When the (010) face of BaSnS2 (#14) (6.0 Å film) is calculated with GGA-PBEsol, the ionization potential is 3.95 eV.
When the (11-20) face of Ca2NI (#166) (3.8 Å film) is calculated with HSE06@PBE, the ionization potential is 4.06 eV.
We ran HSE06@PBE on a 2D slab of SnO (#31) (3 layers) and found that its ionization potential is 5.59 eV. In experiments on SnO (P4/nmm), the ionisation energy is 4.65 eV (film, p-type, measured in air, photoelectron spectroscopy in air).
When the (001) face of Ta2O5 (#12) (10.3 Å film) is calculated with HSE06@PBE, the ionization potential is 7.44 eV.
We ran GGA-PBE on the (11-20) surface of CdZnSe2 (P3m1) (6.2 Å film) and found that its ionization potential is 5.82 eV.
When a 2D slab of In3AlGa2S6 is calculated with HSE (remark: doubtful), the ionization potential is 7.21 eV.
When a sheet of WSTe (P-3m1) (2 layers) is calculated with PW91, the ionization potential is 5.72 eV.
When a 2D slab of 3R-MoS2 (1 layer) is calculated with HSE06@PBE (remark: doubtful: the step to a band edge, which was taken from another method's bands, may not hold here), the ionization potential is 6.11 eV. Experimentally, MoS2 (2H monolayer, P63/mmc) has an ionisation energy of 6.02 eV (monolayer, UPS).